Simulation summary

Task: estimate the PET-MAD-S 1.6 (machine-learned potential) result for Cu6SnGa (Pmm2).
Answer: Hill shear modulus 47.20 GPa, E_VRH 124.9 GPa, ν_H 0.323, longitudinal sound velocity v_l (polycrystalline) 4.472 km/s, transverse wave speed c_T in a polycrystalline solid 2.285 km/s and θ_D from elastic constants 323.5 K

Task: estimate the MACE-MPA-0 (machine-learned potential) result for Ge2ZrSnO6 (P4/mmm, #123).
Answer: Hill shear modulus 58.40 GPa, E_VRH 155.9 GPa, c11 243.7 GPa, c12 151.1 GPa, c13 89.93 GPa and c33 270.1 GPa

Q: What does MACE-MPA-0 (machine-learned potential) give for Cd2In3ScO8 (R-3m, #166)?
A: The Hill shear modulus is 45.12 GPa, the E_VRH is 121.2 GPa, the c11 is 201.4 GPa, the c12 is 99.50 GPa, the c13 is 87.15 GPa and the c33 is 204.3 GPa.

Task: estimate the MACE-MPA-0 (machine-learned potential) result for RuIr3O8 (R-3, #148).
Answer: Hill shear modulus 118.5 GPa, E_VRH 309.3 GPa, c11 424.0 GPa, c12 184.3 GPa, c13 184.9 GPa and c33 424.2 GPa

Task: estimate the PET-OMAD-S+D3(BJ) (machine-learned potential) result for YInN2 (R-3m, #166).
Answer: Hill shear modulus 93.79 GPa, E_VRH 238.0 GPa, c11 329.0 GPa, c12 114.6 GPa, c13 94.60 GPa and c33 285.7 GPa

Task: estimate the GFN1-xTB (tight binding) result for Co2Ni2GeSi3 (Pm, #6).
Answer: Hill shear modulus 52.47 GPa and E_VRH 137.5 GPa

Task: estimate the MACE-MPA-0 (machine-learned potential) result for Hf2CrN3 (C2/c).
Answer: Hill shear modulus 97.10 GPa, E_VRH 252.5 GPa, ν_H 0.300, longitudinal sound velocity v_l (polycrystalline) 5.413 km/s, transverse wave speed c_T in a polycrystalline solid 2.892 km/s and θ_D from elastic constants 435.8 K

Q: What does SevenNet-l3i5 (machine-learned potential) give for SnSi2Ge3 (P3m1, #156)?
A: The Hill shear modulus is 28.57 GPa, the E_VRH is 74.94 GPa, the c11 is 107.1 GPa, the c12 is 48.30 GPa, the c13 is 43.60 GPa and the c33 is 110.6 GPa.

Task: estimate the SevenNet-0 (machine-learned potential) result for Hf2NbGeO8 (C2/m, #12).
Answer: Hill shear modulus 88.00 GPa, E_VRH 229.5 GPa, ν_H 0.304, longitudinal sound velocity v_l (polycrystalline) 6.146 km/s, transverse wave speed c_T in a polycrystalline solid 3.261 km/s and θ_D from elastic constants 489.7 K

Task: estimate the PET-OMAD-S (machine-learned potential) result for Sc2GaAlN4 (P4/mmm, #123).
Answer: Hill shear modulus 158.5 GPa, E_VRH 383.0 GPa, c11 473.6 GPa, c12 57.95 GPa, c13 133.2 GPa and c33 373.1 GPa

Q: What does PET-OMat-S (machine-learned potential) give for MgCdCo2O4 (P3m1, #156) (remark: not the ground state)?
A: The Hill shear modulus is 25.21 GPa, the E_VRH is 70.18 GPa, the c11 is 138.9 GPa, the c12 is 90.47 GPa, the c13 is 86.77 GPa and the c33 is 169.8 GPa.

Task: estimate the DFT (r2SCAN) result for rutile MnF2 (P42/mnm).
Answer: Hill shear modulus 29.37 GPa, E_VRH 80.30 GPa, maximum spin magnetic moment on a single atom 4.603 μB, ν_H 0.367 and longitudinal sound velocity v_l (polycrystalline) 5.938 km/s
When it is measured, the shear modulus is 30.84 GPa (rutile, 298 K, Hill average from single-crystal elastic constants, resonance), the ordered moment is 5.12 μB (for Mn, neutron powder diffraction), the Poisson's ratio is 0.341 (rutile, 300 K, Hill average of single-crystal constants, pulse ultrasonic) and the longitudinal speed of sound is 5.742 km/s (rutile, 293 K, Hill average of single-crystal constants, pulse ultrasonic).

Q: What does Stillinger-Weber (force field) give for CdZnSe2 (P3m1)?
A: The Hill shear modulus is 30.08 GPa, the E_VRH is 77.37 GPa, the c11 is 112.2 GPa, the c12 is 43.29 GPa, the c13 is 34.61 GPa and the c33 is 95.78 GPa.

Q: What does PET-OMat-S (machine-learned potential) give for 2H-indium arsenide?
A: The Hill shear modulus is 24.87 GPa, the E_VRH is 63.55 GPa, the relative energy vs. the sphalerite-type polymorph is 3.64 meV per atom, the ν_H is 0.277, the calculated Vickers hardness (empirical relation) is 3.756 GPa and the longitudinal sound velocity v_l (polycrystalline) is 3.902 km/s.
As measured, InAs (F-43m) has a shear modulus of 28 GPa, a Young's modulus of 76 GPa (polycrystal), a Poisson's ratio of 0.282 (isotropic average of measured elastic constants) and a longitudinal speed of sound of 4.2 km/s. As measured, InAs (sphalerite, F-43m) has a Vickers hardness of 3.3 GPa.

Task: estimate the DFT (PBEsol) result for hexagonal-diamond germanium (P63/mmc, #194) (remark: doubtful).
Answer: Hill shear modulus 48.26 GPa, E_VRH 116.7 GPa, c11 141.3 GPa, c12 38.46 GPa, c13 22.10 GPa and c33 152.4 GPa
Experiment gives Ge (Fd-3m) a shear modulus of 53 GPa and a Young's modulus of 130.3 GPa (298 K, quasi-isotropic).

Q: What does Stillinger-Weber (force field) give for CdHgZn3Te5 (Cm, #8)?
A: The Hill shear modulus is 18.77 GPa, the E_VRH is 49.85 GPa, the ν_H is 0.328, the longitudinal sound velocity v_l (polycrystalline) is 3.424 km/s, the transverse wave speed c_T in a polycrystalline solid is 1.732 km/s and the θ_D from elastic constants is 185.1 K.